Calculated properties

According to MACE-MPA-0+D3(BJ) (machine-learned potential), Zr3GeO8 [Amm2] has a cell volume per atom of 11.2 Å3/atom. In the lab, Zr3GeO8 (I-42m) shows a volume of 10.91 Å³/atom (diffraction).